Computed values

FrRb2NbTe4 (I-42m) was studied in PET-MAD-S 1.6 (machine-learned potential) (remark: without LO-TO splitting), where its highest Γ-point phonon frequency equals 251 1/cm.
Within HISS, Zr6CBi (R-3) is found to have a lowest Γ-point phonon frequency excluding acoustic modes (imaginary reported as negative) of 61.73 1/cm.
Eu2AgGa7 (P-4m2) was studied in PBE+U, where its atomic volume equals 21 Å³/atom.
Within PBEsol, Ag3InAl2Se6 (I-4) (at 6 GPa) is found to have a hole effective mass mh* harmonically averaged over directions of 0.317 m_0.
Eu3Bi2 (R-3c) was studied in MACE-MPA-0 (machine-learned potential) (remark: doubtful: it relaxed to a cell whose proportions differ from the given one's by over 8%), where its G_Hill equals 5.30 GPa, its VRH Young's modulus equals 14.94 GPa, its C11 equals 31.45 GPa, its C12 equals 27.27 GPa, its C13 equals 23.56 GPa and its C33 equals 38.30 GPa.
La3Cr2N6 (I4/mmm) (spins alternating (100) planes) was studied in r2SCAN, where its atomic volume equals 14 Å³/atom.
Within MACE-MPA-0 (machine-learned potential), Ti5In (Cmmm) is found to have an atomic volume of 18 Å³/atom.
Within r2SCAN, TiNbInC (P-3m1) is found to have a bulk modulus B0 of 154 GPa.
FeIrPt6 (I4/mmm) (+1% biaxial strain in the (001) plane) was studied in PBEsol, where its total energy per atom referenced to zero strain equals 3.423 meV/atom and its mean in-plane stress σ∥ (positive = tensile) equals 3.726 GPa.
NbTi2Te6 (C2/m) was studied in rVV10, where its near-Fermi-level density of states (DOS, window half-width ≈ 0.2 eV) equals 0.659 states/eV per atom.
Within PBEsol+U, BiFeO3 (P4mm) is found to have a net magnetic moment μ of 0.0 μ_B/atom. Measurements on BiFeO3 (perovskite) find a saturation moment per atom of 0.01 μB (in a saturating field, 5 K, weak ferromagnetism of canted antiferromagnet, epitaxial film, SQUID magnetometry).
C4H4O2 (P-1) (at 4 GPa) was studied in HSE06+D3, where its unit-cell edge length a equals 4.714 Å, its cell parameter along the b axis equals 6.306 Å, its cell length c equals 6.552 Å, its ρ_calc equals 1.674 g/cc, its average nearest-neighbor distance ⟨dNN⟩ equals 1.127 Å and its shortest O–X distance (X in the first shell) equals 1.020 Å. Measurements on C4H4O2 (P-1) find a = 5.067, b = 7.064, c = 7.163 Å (single crystal, 226 K, single-crystal X-ray diffraction, on the paper's own axes).
Sn3Ge (I-42d) was studied in rVV10, where its theoretical VBM–CBM gap equals 0.0 eV.
Zr4TiMg5 (P4/mmm) (-1% biaxial strain in the (001) plane) was studied in r2SCAN, where its strain component in the direction normal to (001) equals 1.510 %.
TmCuGe (P63mc) was studied in SevenNet-0 (machine-learned potential), where its atomic volume equals 18 Å³/atom.
Sr2VInAl2S8 (P-42m) was studied in B1WC, where its net magnetic moment μ equals 0.1 μ_B/atom.